First-principles data

O4SiSn (space group C2221), (110) slab, 5.1 Å film by HSE06@PBE → electron affinity 5.04 eV
AlAs2Ga (space group Pmn21) by DFT (r2SCAN) → volume 22.8 Å³/atom
Hg2SSe (space group P3m1), neutral Se on the S site, 36-atom cell, from the pure elements by DFT (PBE) → formation energy -0.17 eV
AuLiZn2 (space group Fm-3m), neutral Au-on-Zn antisite, 32-atom cell by DFT (PBE) → density of states within about 0.4 eV of the Fermi level 0.263 states/eV per atom
AsFMo (space group R3m), sheet, 2 layers by DFT-LDA → theoretical smallest direct gap 0.820 eV
As2BaCo2 (space group I4/mmm) by MACE-MPA-0 (machine-learned potential) → volume 20.2 Å³/atom
kyawthuite (BiO4Sb), Pb on the Bi site, 16.7% Pb by DFT (r2SCAN) → net spin moment of the cell 1 μB, largest spin moment on one atom 0.246 μB
wurtzite SeZn, (10-10) slab, 10.4 Å film by DFT (PBE) → electron affinity 3.84 eV [experimental value: SeZn (F-43m): electron affinity 4.09 eV (300 K)]
CdHgSTe (space group P-4m2), neutral Te vacancy defect (next to 4 Hg), 32-atom cell by DFT (r2SCAN) → theoretical widest gap near the Fermi level 0.778 eV, theoretical gap between filled and empty levels 0.778 eV
akimotoite (MgSiO3) (space group R-3), (0001) surface, 18.3 Å film by PBEsol+D3 (remark: doubtful: it includes the strain energy of another functional's geometry) → surface energy 1.71 J/m2
Bi4S3Te3 (space group Cm), sheet, 1 layer by r²SCAN+rVV10 → theoretical band gap 1.33 eV [experimental value: bulk Bi2Te1.5S1.5 (alloy, R-3m): band gap 0.2 eV (ARPES at 10-80 K)]
C2HfNb (space group R-3m) by DFT (PBE) → lattice constant a 3.219 Å, lattice constant c 15.84 Å
InO3Sc (space group R3c), (11-20) slab, 10.8 Å film by DFT (PBEsol) → electron affinity 4.50 eV
Co5Pt (space group P2/m), (001) slab, 18.4 Å film by DFT (PBEsol) → density of states within about 0.2 eV of the Fermi level 1.058 states/eV per atom, spin polarisation near the Fermi level -68.70 %, largest spin moment on one atom 1.921 μB
AgCu5Sn2 (space group Pmm2), Cd on the Sn site (site 1 of 2), 12.5% Cd by DFT (r2SCAN) → lattice constant a 4.324 Å, lattice constant b 5.732 Å, lattice constant c 4.787 Å, mean distance from the doped site to its 12 nearest neighbours 2.814 Å, change in volume per atom -0.543 %
Mg2Zn2S3Se (space group P3m1), (11-20) surface, 9.8 Å film by revPBE → electron affinity 3.16 eV
MoReS2Se2, sheet by DFT (PBEsol) → mean distance to the nearest neighbour 2.418 Å, height between the outermost atoms 3.636 Å, lattice constant a 6.260 Å, lattice constant b 6.375 Å, mean distance from S to its 3 nearest neighbours 2.392 Å, mean distance from Se to its 3 nearest neighbours 2.529 Å
CuAu-ordered AsGa2Sb (space group P-4m2), neutral Sb interstitial, 32-atom cell by PBE+D3(BJ) (remark: doubtful: the moment doesn't fit the electron count, so bands are partly filled on this k-mesh) → net spin moment of the cell 0.782 μB, largest spin moment on one atom 0.243 μB
Al4As3P (space group P-43m), neutral Al on the P site, 64-atom cell, from the pure elements by WC (remark: doubtful: it includes the strain energy of another functional's geometry) → formation energy 4.22 eV
AsCa2Mg4N3 (space group Cm) by PET-MAD-S 1.6 (machine-learned potential) → shear modulus (Hill average) 51.05 GPa, Young's modulus (Hill average) 126.9 GPa, highest zone-centre vibration of the computed cell 518.0 cm⁻¹, energy of mixing from CaMg2N2 and CaMg2As2 in the P-3m1 structure 143.1 meV/atom, Poisson's ratio (Hill average) 0.243, longitudinal speed of sound in a polycrystal 6.921 km/s
C15 Cu2Mg, Ni on the Cu site, 1 in 16 by DFT (PBE) → lattice constant a 7.036 Å, mean distance from the doped site to its 6 nearest neighbours 2.479 Å, change in volume per atom -0.495 %
Al7Ga (space group Cmmm), neutral Ga on the Al site (next to 12 Al), 32-atom cell by DFT (PBEsol) → mean outward shift of the defect site's first shell of neighbours 0.012 Å, largest shift of a host atom 0.015 Å
GeSiTi (space group C2/m), (100) slab, 6.9 Å film by DFT (PBEsol) → mean distance to the nearest neighbour 2.552 Å, distance between the film's outermost nuclei 5.198 Å, shortest distance between two atoms 2.468 Å
L11 PtCu (space group R-3m), (11-20) surface, 5.5 Å film by DFT-LDA (remark: doubtful: it includes the strain energy of another functional's geometry) → surface energy 2.69 J/m2
SSeZr (space group P-3m1), sheet, 3 layers by hybrid DFT (HSE06) → theoretical band gap 1.20 eV [experimental value: SSeZr (P-3m1): band gap 1.46 eV (single crystal, n-type, approximate)]
HfS4Se2Zr2 (space group Cm) by r²SCAN+D3(BJ) → formation energy -1.78 eV/atom
monoclinic AlGaO3, (001) slab, 11.1 Å film by DFT-LDA → theoretical smallest direct gap 1.881 eV [experimental value: AlGaO3 (alloy, R-3c): band gap 6.45 eV (film, XPS energy-loss onset)]
SrS, (001) film, about 9 Å thick, with Ca for the outermost Sr by DFT-LDA → electron affinity 2.93 eV
CHf (space group P63/mmc) by DFT (PBEsol) → density of states within about 0.4 eV of the Fermi level 0.100 states/eV per atom
TaW (space group Cmmm), (010) surface, 13.8 Å film by DFT-LDA (remark: doubtful: it includes the strain energy of another functional's geometry) → surface energy 3.11 J/m2
AlAs, (110) slab, 16.2 Å film by HSE06@PBE → electron affinity 4.05 eV [experimental value: AlAs (F-43m): electron affinity 3.5 eV (approximate value)]
LaNaO2 (space group I41/amd), (001) slab, 8.5 Å film by DFT (PBEsol) → ionization potential 3.32 eV